{"compound": "InTiO3 (indium titanium oxide)", "space_group": "#221", "method": "r²SCAN", "mean atomic volume [Å³/atom]": 11.7}
{"compound": "Zn2ScSe3F", "space_group": "#187", "system": "under an applied pressure of 2 GPa", "method": "r²SCAN", "mean atomic volume [Å³/atom]": 17.2}
{"compound": "AlBaGeH", "space_group": "#156", "system": "uniaxial [0001] strain of -2.25%", "method": "LDA", "mean atomic volume [Å³/atom]": 19.8, "lab value": "unstrained AlBaGeH (P3m1): volume 21.32 Å³/atom (300 K, diffraction)"}
{"compound": "CdCaC2O6", "space_group": "#148", "method": "PBE", "mean atomic volume [Å³/atom]": 12.4}
{"compound": "SnGe2SiO8", "space_group": "#25", "method": "MACE-MPA-0 (machine-learned potential)", "mean atomic volume [Å³/atom]": 10.0}
{"compound": "Ta-Re compound Ta3Re7", "space_group": "#156", "method": "SevenNet-0 (machine-learned potential)", "mean atomic volume [Å³/atom]": 16.1}
{"compound": "Ge7C", "space_group": "#156", "method": "PET-OMAD-S (machine-learned potential)", "mean atomic volume [Å³/atom]": 19.9}
{"compound": "ordered HgS0.5Te0.5", "space_group": "#115", "method": "PBE+D3", "mean atomic volume [Å³/atom]": 30.3}